Task: estimate the PBE0@PBE result for BaSeS (Cc).
Answer: computed largest energy gap near the Fermi level 2.722 eV and computed energy separation between the highest filled and lowest empty states 2.722 eV

Q: What does PBEsol give for ZrSiN2O (Cm)?
A: The cell volume per atom is 14 Å^3/atom.

Q: What does r2SCAN give for Ca substituting for Na (site 2 of 3) in Na2TaO3 (C2/m) (1 in 12)?
A: The a is 5.543 angstrom, the unit-cell parameter b is 9.096 angstrom, the unit-cell parameter c is 5.829 angstrom, the avg. dopant–NN distance (6 neighbors) is 2.364 angstrom and the atomic volume change ΔΩ/Ω_0 is 0.585 %.

Task: estimate the HSE06@PBE result for AlIn4Ga3N8 (aluminum indium gallium nitride) (P-4).
Answer: computed band gap 1.4 eV

Q: What does PBEsol give for gray As (R-3m)?
A: The cell volume per atom is 21 Å^3/atom.
Experimentally, As (R-3m) has a volume of 21.53 Å³/atom (diffraction).

Q: What does PBE give for a (010) slab of HfTa2NbO8 (hafnium tantalum niobium oxide) (Imm2) (slab thickness = 3.5 Å)?
A: The specific surface energy is 1.1 J/m².

Q: What does SCAN give for W2MoSi3Ge3 (C2) (remark: doubtful: it includes the strain energy of another functional's geometry)?
A: The ΔH_f is -0.1 eV per atom.

Q: What does PBEsol give for a PdSeS(010) slab (P2_1/c) (slab thickness = 8.5 Å)?
A: The specific surface energy is 0.6 J/m².

Q: What does PBEsol give for rhombohedral LaAlO3?
A: The a is 5.353 angstrom and the unit-cell parameter c is 13.05 angstrom.
Experimentally, it has a = 3.792 Å (pseudocubic perovskite, single crystal, pseudocubic cell).

Q: What does vdW-DF-C09 give for a neutral H interstitial in Sr3VRuO7 (I4mm) (24-atom cell, from the pure elements) (remark: doubtful: it includes the strain energy of another functional's geometry)?
A: The defect formation energy is 1.2 eV.

Q: What does PBE give for a neutral Se-on-S antisite (SeS) (next to 1 Cd and 3 Hg) in Cd4Hg2S3Se3 (P3m1) (36-atom supercell)?
A: The computed energy separation between the highest filled and lowest empty states is 0.032 eV.

Task: estimate the PBEsol result for the (10-10) surface of LaPd2In (P63/mmc) (4.0 Å film).
Answer: computed band gap 0.0 eV

Task: estimate the PBE result for a (100) slab of NaAlGe (sodium aluminum germanide) (P4/nmm) (slab thickness = 4.2 Å).
Answer: average nearest-neighbor distance 2.668 angstrom, geometric slab thickness excluding atomic radii 2.245 angstrom and minimum interatomic distance 2.521 angstrom

Task: estimate the r2SCAN+SOC result for an alpha-Th(110) slab (slab thickness = 7.0 Å) (remark: doubtful).
Answer: electronic DOS in a window of about ±0.2 eV centered on the Fermi energy 1.503 states/eV per atom

Task: estimate the PBE result for a TiNbCN(110) slab (P4/mmm) (slab thickness = 6.6 Å).
Answer: specific surface energy 1.3 J/m²

Task: estimate the LDA result for a rutile GeO2(100) slab (slab thickness = 6.7 Å).
Answer: conduction band minimum below the vacuum level 6.1 eV

Q: What does r2SCAN give for Ti2PBr (P-6m2) (remark: doubtful: the average over energy may be far from the value at the Fermi level itself, and can even change the other way)?
A: The electronic DOS in a window of about ±0.4 eV centered on the Fermi energy is 0.408 states/eV per atom.

Q: What does LDA give for a neutral Ta interstitial (Ta_i) in TaSTe (I-4m2) (24-atom supercell)?
A: The electronic DOS in a window of about ±0.4 eV centered on the Fermi energy is 0.453 states/eV per atom.

Q: What does PBE give for the Al-Cu compound AlCu (R-3m)?
A: The electronic DOS in a window of about ±0.2 eV centered on the Fermi energy is 0.307 states/eV per atom and the average Fermi velocity is 9.592 10⁵ m/s.

Q: What does SevenNet-0 (machine-learned potential) give for the (010) surface of CoPtAl2 (Pmc21) (15.5 Å film)?
A: The specific surface energy is 1.3 J/m².

Q: What does LDA give for a MnP-type NiSi(001) slab (Pnma) (slab thickness = 11.2 Å)?
A: The electronic DOS in a window of about ±0.2 eV centered on the Fermi energy is 0.393 states/eV per atom.

Q: What does rSCAN give for a Sb4Se3Te3(010) slab (C2/m) (slab thickness = 8.3 Å)?
A: The computed smallest valence-to-conduction band gap at the same k-point is 1.096 eV.

Task: estimate the PBEsol result for a neutral Ti-on-Ta antisite (TiTa) in TiTaSi4 (titanium tantalum silicide) (Amm2) (30-atom supercell).
Answer: mean outward displacement of first-shell atoms from the defect site -0.029 angstrom and largest displacement of a host atom 0.037 angstrom

Q: What does PBE+D3(BJ) give for body-centered cubic Au?
A: The electronic DOS in a window of about ±0.4 eV centered on the Fermi energy is 0.287 states/eV per atom.